Simulation summary

Compound & Symmetry & Case & Method & Result & experiment \\
\hline
Mg3BN3 & P63/mmc & +1.6% biaxial strain in the (10-10) plane, other dimensions held & mBJ & computed E$_{g}$ 2.52 eV & - \\
zinc blende gallium arsenide & - & +2.4% [111] uniaxial strain & GFN1-xTB (tight binding) & V/N 24.4 Å³/atom & unstrained GaAs (F-43m): volume 22.59 Å³/atom (diffraction) \\